Calculated properties

Zr4Sr4O11 in P1 / r2SCAN / bandgap pressure coefficient αP 5.2 meV/GPa / calculated hydrostatic deformation potential of the gap (dE_g/dlnV) -0.73 eV / calculated V(∂Eg^dir/∂V) 0.05 eV / bulk modulus 140 GPa
PtGeS in P213 / r2SCAN / bandgap pressure coefficient αP 15.2 meV/GPa / calculated hydrostatic deformation potential of the gap (dE_g/dlnV) -2.23 eV / calculated V(∂Eg^dir/∂V) -1.94 eV / bulk modulus 147 GPa
CaFeSiO5 in C2/c / r²SCAN+U / bandgap pressure coefficient αP 26.0 meV/GPa / calculated hydrostatic deformation potential of the gap (dE_g/dlnV) -3.20 eV / calculated V(∂Eg^dir/∂V) -3.26 eV / slope of ln(magnetic moment) vs. ln(volume) 0.30 / bulk modulus 123 GPa
Na2RbAsS4 in I-42m / r²SCAN+rVV10 / bandgap pressure coefficient αP -44.7 meV/GPa / calculated hydrostatic deformation potential of the gap (dE_g/dlnV) 1.09 eV / calculated V(∂Eg^dir/∂V) 1.09 eV / bulk modulus 24.4 GPa
molybdenum dinitride in P63/mmc / r2SCAN / bandgap pressure coefficient αP -1.1 meV/GPa / calculated hydrostatic deformation potential of the gap (dE_g/dlnV) 0.36 eV / calculated V(∂Eg^dir/∂V) -2.94 eV / bulk modulus 337 GPa; vs lab value: MoN2 (3-layer polytype, R3m): bulk modulus 77 GPa (powder, 300 K, synchrotron XRD in diamond-anvil cell)
HfLa2O5 in C2/c / r2SCAN / bandgap pressure coefficient αP 9.3 meV/GPa / calculated hydrostatic deformation potential of the gap (dE_g/dlnV) -1.35 eV / calculated V(∂Eg^dir/∂V) -1.06 eV / bulk modulus 145 GPa
Fe3(HPO4)4·4H2O in P21/c / r²SCAN+U / bandgap pressure coefficient αP -15.2 meV/GPa / calculated hydrostatic deformation potential of the gap (dE_g/dlnV) 0.83 eV / calculated V(∂Eg^dir/∂V) 0.83 eV / slope of ln(magnetic moment) vs. ln(volume) 0.00 / bulk modulus 54.3 GPa
MoCa2N3 in P-1 / r2SCAN / bandgap pressure coefficient αP -11.6 meV/GPa / calculated hydrostatic deformation potential of the gap (dE_g/dlnV) 1.12 eV / calculated V(∂Eg^dir/∂V) 1.46 eV / bulk modulus 96.0 GPa